Calculated properties

AlCoMn2 (space group P42/mnm, #136) / r2SCAN / mass per unit volume 6.24 g/cc / E_compound − E_competing phases 37 meV/atom / cohesive energy 3.98 eV/atom / N(E_F) 0.44 per eV per atom
Fe8Zn3CaO16 (space group C2, #5) / HSE06 / calculated band gap 2.6 eV
Cu4SnTe4 (space group P2/m) / r2SCAN+rVV10 / formation energy per atom -0.1 eV/atom
InFeBiTe4 (space group P3m1, #156) / r2SCAN+rVV10 / max. atomic moment 3.38 μB / magnetization 0.00 T / energetic preference for ferromagnetism over the lowest-lying alternative ordering -31 meV per magnetic atom
Ge2SiP4 (space group P2/m, #10) / r2SCAN+rVV10 / formation energy per atom -0.1 eV/atom
MoNbCo2S6 (space group R-3m, #166) / r2SCAN+rVV10 (remark: the magnetic order is undecided) / max. atomic moment 2.13 μB / magnetization 0.00 T / absolute value of the spin polarization at E_F 3 % / energetic preference for ferromagnetism over the lowest-lying alternative ordering -25.5 meV per magnetic atom
Mn2CoBiO6 (space group Pbcm, #57) / r2SCAN+U+rVV10 / mass per unit volume 7.37 g/cc / E_compound − E_competing phases 63 meV/atom
ordered PrMn2Ge0.25Si0.75C (space group Pm, #6) / PBEsol / formation energy per atom -0.4 eV/atom
ordered CdSe0.8S0.2 (space group P3m1, #156) / r2SCAN+rVV10 / mass per unit volume 5.45 g/cc / E_compound − E_competing phases 5 meV/atom / cohesive energy 2.79 eV/atom
HfZn2GeO6 (space group P42/mcm, #132) / r2SCAN / V/N 11 Å³ per atom
ordered CoGe0.5Si0.5(110) (space group P21, #4), treated as non-magnetic / r2SCAN / E_surf 1.7 J m⁻²
Al2MgS4 (space group I-4, #82) / r2SCANh / calculated band gap 4.5 eV [measured: Al2MgS4 (Pnma): optical gap 4.33 eV (at 13 K, by optical absorption, on a single crystal)]
Fe3Sr3N5 (space group P-1, #2) / r2SCAN / bulk elastic modulus 101 GPa
V2NiO5 (space group C2/c, #15) / r2SCAN+U / total magnetic moment per atom 0.0 μ_B/atom
IrBi2O5 (space group Pc, #7) / r2SCAN+rVV10 / calculated lowest direct bandgap 0.37 eV
Rb2W2O3(O2)4·3H2O (space group P-1, #2) / r2SCAN / calculated band gap 3.5 eV
Zn4BaO5 (space group Pmn21, #31) / r2SCAN / mass per unit volume 5.84 g/cc / E_compound − E_competing phases 96 meV/atom / cohesive energy 4.00 eV/atom
TaMg (space group P21/m, #11) / r2SCAN / calculated band gap 0.0 eV
Be3P2 (space group Ia-3) / r2SCAN / mass per unit volume 2.23 g/cc / E_compound − E_competing phases 28 meV/atom / cohesive energy 3.94 eV/atom [measured: density 2.26 g/cm³ (bixbyite)]
ZrNiZnO5 (space group Cc, #9) / r2SCAN+U / total magnetic moment per atom 0.0 μ_B/atom
orthorhombic SiP / the RPA on formation and cohesion (on r2SCAN's orbitals) / RPA atomization energy per atom 4.09 eV/atom / RPA formation energy -0.18 eV/atom [measured: formation enthalpy -62 kJ/mol (298 K, relative to white phosphorus)]
TiPtF7 (space group P1, #1) / r2SCAN+rVV10 / V/N 13 Å³ per atom
wurtzite MnSe / r2SCAN / mass per unit volume 4.44 g/cc / E_compound − E_competing phases -201 meV/atom / cohesive energy 3.82 eV/atom [measured: MnSe (Fm-3m): density 5.55 g/cm³ (288 K); MnSe (α, Fm-3m): cohesive energy 697.5 kJ/mol (298 K, mass spectrometry)]
SnGa2Fe (space group C2/m, #12) / r2SCAN / formation energy per atom 0.0 eV/atom
Zn2FeScO5 (space group P63mc) / r2SCAN+U / calculated band gap 1.9 eV
Al2BaSb2O7 (space group R32, #155) / r2SCAN / formation energy per atom -2.5 eV/atom
HfInGa2 (space group Cmcm) / r2SCAN / mass per unit volume 9.20 g/cc / N(E_F) 0.33 per eV per atom
Pd2RbF6 (space group Fd-3m, #227) / r2SCAN / mass per unit volume 4.48 g/cc / E_compound − E_competing phases 55 meV/atom / cohesive energy 3.39 eV/atom / N(E_F) 0.19 per eV per atom
V2SiO6 (space group Pnma, #62) / r2SCAN+U / formation energy per atom -2.7 eV/atom
Ti5NiN (space group C2/m) / r2SCAN / mass per unit volume 5.20 g/cc / E_compound − E_competing phases 61 meV/atom / cohesive energy 5.39 eV/atom / N(E_F) 0.86 per eV per atom
La3O4 (space group R-3m, #166) / r2SCAN / formation energy per atom -3.5 eV/atom
Ca2SiO4 (space group I-42d, #122) / r2SCAN / high-frequency dielectric constant ε_∞ (r2SCAN) 2.76